Computed values

Task: estimate the PBEsol+D3(BJ) result for Al2 S2 Se2 Sr1 in Cccm, No. 66.
Answer: mean atomic volume 23.6 Å³ per atom

Q: What does r2SCAN give for BeSe in P42/mnm (-2% uniaxial strain along [001])?
A: The mean atomic volume is 17.9 Å³ per atom.

Task: estimate the r2SCAN result for Ag1 Cu1 Hf1 Se3 in Cmcm, No. 63.
Answer: mean atomic volume 20.7 Å³ per atom

Task: estimate the LDA result for Cd2 S2 Se1 Sn1 in P3m1, No. 156.
Answer: mean atomic volume 21.0 Å³ per atom

Q: What does MS-B86bl give for Ag1 Cu1 Hf4 in P4/mmm, No. 123?
A: The mean atomic volume is 19.3 Å³ per atom.

Task: estimate the HSE06 result for stannite-type CZGSe (-2.4% uniaxial strain along [100]).
Answer: mean atomic volume 22.0 Å³ per atom
Measurements on unstrained Cu2ZnGeSe4 (I-42m) find a volume of 21.73 Å³/atom (diffraction).

Task: estimate the HSE06 result for As1 Bi2 In4 P1 in I-4, No. 82.
Answer: mean atomic volume 32.1 Å³ per atom

Q: What does LDA give for Ir2 Te4 Zn1 in Fd-3m, No. 227?
A: The mean atomic volume is 24.5 Å³ per atom.